DFT results

| Formula | Space group | System | Theory | Remark | Result | lab value |
|---|---|---|---|---|---|---|
| MgCdSn2O6 | #8 | uniaxial [100] strain of -1% | PBE | doubtful | directionally averaged hole effective mass (harmonic mean) 5.005 m_e | - |
| YGaAl2O6 | #155 | R3 configuration, 25% heteroatomic pairs | PBE | - | cell volume per atom 10.6 Å³/atom | - |
| SnSi3C4 | P-43m | at 4 GPa | PBEsol | - | static dielectric constant ε_0 11.5 | - |
| As2Se3 | C2/m | - | LDA | - | calculated bandgap 0.49 eV | As2Se3 (P21/c): band gap 1.99 eV (an indirect gap, at 10 K, by electroabsorption, on a single crystal) |